First-principles data

BrCa2Sb (11-20) (space group P-6m2, No. 187), 10.6 Å film / SCAN / electron affinity: 3.1 eV
BNaPt3 (space group P6/mmm, No. 191), neutral interstitial H, 30-atom cell, from the pure elements / PBEsol / formation energy: 0.0 eV
ordered In0.5Ga0.5S (space group P-3m1, No. 164), two-dimensional structure, 3 layers / HSE06@PBE (remark: doubtful) / electron affinity: 4.3 eV
Ba2O9SrTi3 (space group Cmmm, No. 65) / LDA (remark: doubtful: it includes the strain energy of another functional's geometry) / formation enthalpy: -3.5 eV atom⁻¹
GaInO4Zn (space group R3m, No. 160) / LDA / theoretical largest spacing between adjacent energy levels near the Fermi level: 1.305 eV / theoretical occupied-unoccupied gap: 1.305 eV; vs measured: GaInO4Zn (R-3m): band gap 3.27 eV (powder, optical gap)
GeN2OSi (010) (space group Cc, No. 9), 5.6 Å film / PBE+D3(BJ) / theoretical lowest direct bandgap: 2.129 eV
AsIn / PBEsol / volume: 28 Å³/atom; vs measured: volume 27.79 Å³/atom (diffraction)
Hf2N3Ti (001) (space group I4/mmm, No. 139), 13.5 Å film / PBEsol / N(E) within ~0.2 eV of EF: 0.361 states/eV per atom
GaHg2Pb2Pt (11-20) (space group R-3m, No. 166), 7.1 Å film / r2SCAN / work function φ: 4.1 eV
ordered Ge0.5Si2.5N4 (space group Pm, No. 6), neutral native Ge interstitial, 28-atom cell / HSE06@PBE / theoretical largest spacing between adjacent energy levels near the Fermi level: 3.257 eV / theoretical occupied-unoccupied gap: 0.537 eV
shandite Rh3S2Sn2, P substitutional on S, 1 in 8 / PBEsol / ΔE_sub: 0.2 eV
Al4CuRu (space group I422, No. 97) / LDA / volume: 15 Å³/atom
Al4Li5 (11-20) (space group P-3m1, No. 164), 4.5 Å film / PBE+D3(BJ) (remark: doubtful) / N(E) within ~0.2 eV of EF: 0.241 states/eV per atom
C5Ta8 (space group R-3m, No. 166), neutral Ta vacancy (4-fold site), 26-atom cell / r2SCAN / N(E) within ~0.4 eV of EF: 0.411 states/eV per atom
C2N5Ti7 (space group C2/m, No. 12) / PET-OMat-S (machine-learned potential) / formation enthalpy: -1.5 eV atom⁻¹
AlSi3W2 (space group P4mm, No. 99) / PBEsol / N(E) within ~0.4 eV of EF: 0.332 states/eV per atom
ordered Sn0.2Ge0.8 (space group Imm2, No. 44), As substitutional on Ge (site 5 of 5), 6.25% As / PBEsol / N(E) within ~0.4 eV of EF: 0.154 states/eV per atom
InSbTe3 (space group R3m, No. 160), two-dimensional structure, 1 layer / PBE+D3(BJ) / cleavage energy: 0.5 J/m²
As4Ga7PSb2 (space group Cm, No. 8), neutral As antisite on the Ga site (site 5 of 7), 42-atom cell, from the pure elements / LDA (remark: doubtful: it includes the strain energy of another functional's geometry) / formation energy: 1.9 eV
Hg2MgZn2S2Te3 (space group Pm) / SevenNet-l3i5+D3(BJ) (machine-learned potential) / highest Γ-point phonon frequency of the simulation cell: 304.4 cm^-1 / alloy formation enthalpy from the Cm parent compounds Hg2Zn3S2Te3 and Hg2Mg3S2Te3: -8.724 meV/atom
ordered W0.5Mo0.5Te2 (space group P-6m2, No. 187), Fe substitutional on W, 1 in 4 / PBEsol (remark: doubtful: it includes the strain energy of another functional's geometry) / ΔE_sub: 1.0 eV
AlCoInNi (space group I4/mmm, No. 139) / PET-OMat-S (machine-learned potential) / S-wave velocity of the polycrystalline material: 2.232 km s⁻¹ / elastic Debye temperature θD: 312.9 K
Al3AsB2P4 (space group R3m, No. 160), O substitutional on P (site 2 of 4), 1 in 16 / MACE-MPA-0 (machine-learned potential) / ΔE_sub: -3.6 eV
BiSb3Se6, Sn substitutional on Sb (site 1 of 3) in a sheet, 1 in 6 / LDA (remark: doubtful: it includes the strain energy of another functional's geometry) / ΔE_sub: -0.1 eV